Computed values

## ScHfC<sub>2</sub>N<sub>5</sub> (space group P-1, no. 2)
HSE06+D3 results
calculated direct band gap: 2.89 eV
mass per unit volume: 5.78 g/cm^3

## Mg<sub>3</sub>Al<sub>2</sub>Si<sub>3</sub>O<sub>12</sub> garnet
HSE06 results
calculated direct band gap: 7.11 eV
measured: band gap 8.7 eV (pyrope, 300 K, normal-incidence specular reflectance)

## Y<sub>2</sub>HgS<sub>4</sub> (space group I-4m2, no. 119)
HSE06 results
calculated direct band gap: 1.56 eV

## Cu<sub>3</sub>SnO<sub>5</sub> (space group P1, no. 1)
r²SCAN+rVV10 results
calculated direct band gap: 0.98 eV

## ZnNi<sub>2</sub>ZrO<sub>5</sub> (space group Pc, no. 7)
r²SCAN+U results
calculated direct band gap: 3.08 eV

## MgAl<sub>2</sub>S<sub>4</sub> (space group Pc, no. 7)
r²SCANh results
calculated direct band gap: 5.07 eV
mass per unit volume: 2.20 g/cm^3
decomposition energy ΔE<sub>d</sub> (compound minus competing phases): 7 meV atom⁻¹
measured: MgAl2S4 (Pnma): optical gap 4.33 eV (at 13 K, by optical absorption, on a single crystal)

## BaAgInP<sub>2</sub> (space group I-4m2, no. 119)
HSEsol results
calculated direct band gap: 0.84 eV
calculated band gap with SOC: 0.56 eV
mass per unit volume: 6.05 g/cm^3
decomposition energy ΔE<sub>d</sub> (compound minus competing phases): 61 meV atom⁻¹

## Al<sub>2</sub>RuO<sub>5</sub> (space group C2/c, no. 15)
r²SCAN+U results
calculated direct band gap: 0.95 eV